Crystal  Symmetry  System  Theory  Average volume per atom [Å^3/atom]  observed
Cd3Se4Zn  R3m, rhombohedral  at 1 gigapascals  r2SCAN  26.8  -
Hf2Ti2CN3  Pmmm  -  PBEsol  10.6  -
PbTi5  P2/m, monoclinic  -  PET-OMAD-S (machine-learned potential)  17.6  -
Hg4Mg3Se2Te5  R3m  -  HSE06  32.7  -
AgBa2Cd2CuS5  Cm, monoclinic  (001) in-plane biaxial strain of +1.5%  HSE06  24.4  -
Ag3Pt  Pm-3m, cubic  uniaxial [001] strain of +1%  PBEsol  16.1  -
Au2LuRh  P4/mmm, tetragonal  -  HSE06  17.6  -
gamma-gallium(II) selenide  R3m, rhombohedral  uniaxial [1-100] strain of -1%  LDA  23.3  unstrained GaSe (P63/mmc): volume = 24.13 Å³/atom (diffraction)
La4MgN2Ti2Zn  I4/mmm, tetragonal  -  r2SCAN+rVV10  22.8  -
zincblende gallium antimonide  F-43m, cubic  (110) in-plane biaxial strain of +1.5%  r2SCAN  29.5  -
AuO2Sc  R-3m, rhombohedral  -  OFR2  13.7  -
MgZnO2  P-3m1  at 10 GPa  SCAN+rVV10  9.0  -